Calculations on PdNi3Si4 (Pm) with MACE-MPA-0 (machine-learned potential) yield a bulk modulus of 159 GPa.
Calculations on PdPt3 (Pm-3m) with EAM (force field) yield a bulk modulus of 284 GPa.
Calculations on rhombohedral In5P3AsSb (#160) with PBE yield a bulk modulus of 51 GPa.
With PBEsol, we obtain for Al3GaPSb3 (Amm2) a bulk modulus of 57 GPa.
Calculations on cubic ordered CsBr0.25Cl0.75 (#229) with PET-OMat-S (machine-learned potential) yield a bulk modulus of 14 GPa.
Calculations on cubic ordered PtAl1.5Ga0.5 (#224) with MACE-MPA-0 (machine-learned potential) yield a bulk modulus of 111 GPa.
Calculations on monoclinic InSc5N6 (#12) with PET-OMat-S (machine-learned potential) yield a bulk modulus of 187 GPa.
With PBE, we obtain for tetragonal ordered Sc0.5Al0.5N (#123) a bulk modulus of 213 GPa.
Calculations on monoclinic Sb2SeTe2 (#11) with PET-MAD-S 1.6 (machine-learned potential) yield a bulk modulus of 19 GPa. Experiment gives Sb2SeTe2 (R-3m) a bulk modulus of 44 GPa (powder, high-pressure X-ray diffraction).
Calculations on monoclinic Al2Ga3In3P8 (#5) with PET-OMat-S (machine-learned potential) yield a bulk modulus of 71 GPa.
Calculations on TiNiGe2 (Pmn21) with PET-OMat-S (machine-learned potential) yield a bulk modulus of 111 GPa.
Calculations on orthorhombic NiPtCoMn (#25) with SevenNet-l3i5 (machine-learned potential) yield a bulk modulus of 192 GPa.